Calculated properties

compound  space group  system  theory  calculated band gap [eV]  lab value
Mg4IrPtAl2  P-6m2  -2% biaxial strain in the (0001) plane  HSEsol  0.00  -
LiBeP  P6$_{3}$/mmc  -  revTPSS  1.58  -
Pb$_{2}$ZnS$_{2}$Se  Cmc2$_{1}$  biaxial ε$_{∥}$ = -0.5%, (001) plane  WC  0.87  -
Sc$_{6}$RuSe$_{2}$  P-62m  with the lattice vectors of Sc$_{6}$RuTe$_{2}$  WC  0.00  -
ordered GeTe$_{0.5}$Se$_{0.5}$  P4/mmm  uniaxially strained by -1% along [110]  rev-vdW-DF2  0.00  -
A15 V3Ge  Pm-3n  -  HSE12  0.00  band gap = 0 eV (a metal, no gap)
C$_{2}$N$_{2}$  Pbca  biaxial ε$_{∥}$ = +1%, (001) plane  r²SCAN+D3(BJ)  4.77  -
AsSb  P63mc  -  r²SCAN+D3(BJ)  0.00  AsSb (R3m): band gap = 0 eV (metallic, no gap)
famatinite-type Cu$_{3}$AsSe$_{4}$  -  biaxial ε$_{∥}$ = +0.5%, (110) plane  WC  0.00  unstrained Cu3AsSe4 (I-42m): band gap = 0.88 eV (298 K)
C11b Cr$_{2}$Al  -  uniaxially strained by +1% along [100]  HSE12  0.00  -
Ti$_{6}$CSe$_{2}$  C2/m  biaxial ε$_{∥}$ = -3.6%, (001) plane  r2SCAN meta-GGA  0.00  -
KCoO$_{2}$  P6$_{3}$/mmc  -  DSH  5.72  -
Au8Ag  I4/mmm  -  DFT-LDA  0.00  -
V$_{5}$RuGe$_{2}$  P-4m2  uniaxially strained by -1.6% along [100]  HSE03  0.00  -
Fe$_{2}$CoNiGe$_{8}$  Immm  biaxial ε$_{∥}$ = -1.6%, (010) plane  PBEsol+DMFT  0.00  -
cubic double perovskite Ba$_{2}$BiTaO$_{6}$  -  -  HSE06 hybrid DFT  3.69  Ba2BiTaO6 (R-3): band gap = 3.2 eV (film, 40 nm, optical absorption)
Fe2RhCo2NiGa2  P-4m2  -  DFT (PBEsol)  0.00  -
fcc Ar  Fm-3m  -  DFT-LDA  8.39  band gap = 14.2 eV (fcc)
Cs3RhF6  C2/m  -  B3PW91  4.79  -
SbSe$_{2}$  R-3m  -  HSE12s  0.00  -
C$_{32}$H$_{22}$CuN$_{8}$O$_{4}$S$_{4}$  P1  P = 2 GPa  B1WC  1.39  -
Te  Pm-3m  at 1.5 GPa  GW (G₀W₀@PBEsol)  0.00  Te (P3121) at ambient pressure: band gap = 0.33 eV (298 K)
Hf$_{3}$SnSe$_{7}$Te  P3m1  -  SG4  0.00  -
ordered Mg$_{0.5}$Zn$_{0.5}$Te  Pm  -  HSE06 hybrid DFT  2.51  -